Q: What does r2SCAN give for Al4Ti5Y (No. 123)?
A: The calculated Eg is 0.00 eV.

Task: estimate the HSE06 result for Ga2Al2P3Bi (P3m1).
Answer: bulk elastic modulus 73 GPa

Q: What does optB86b-vdW give for Ir (Cmcm)?
A: The volume per atom is 14.4 Å³/atom.
In the lab, Ir (Fm-3m) shows a volume of 14.15 Å³/atom (diffraction).

Task: estimate the r2SCAN result for BiNb2Ta3 (No. 65).
Answer: volumetric mass density 13.68 g/cm³, average nearest-neighbor distance 2.858 Å, unit-cell parameter a 4.642 Å, cell length b 13.78 Å, c-axis lattice parameter 3.559 Å and average distance from Nb to its 8 nearest neighbors 2.890 Å

Task: estimate the r2SCAN+D3(BJ) result for WMoS4 (P-6m2) (+3% biaxial strain in the (0001) plane).
Answer: unit-cell parameter a 3.264 Å, c-axis lattice parameter 12.23 Å, volumetric mass density 6.006 g/cm³, average nearest-neighbor distance 2.426 Å, minimum first-shell distance around S 2.424 Å and longest center-to-vertex distance in the S coordination polyhedron 2.427 Å

Task: estimate the r2SCAN result for AcHgO6I (P312) (-1.5% biaxial strain in the (0001) plane).
Answer: volume per atom 15.5 Å³/atom

Q: What does HSEsol give for Ba2CrO6Te (No. 225)?
A: The volume per atom is 13.1 Å³/atom.

Q: What does SCAN give for TiCr2 (Fd-3m) (+0.5% uniaxial strain along [111])?
A: The density of states N(E) averaged over approximately EF ± 0.2 eV is 0.501 states/eV per atom.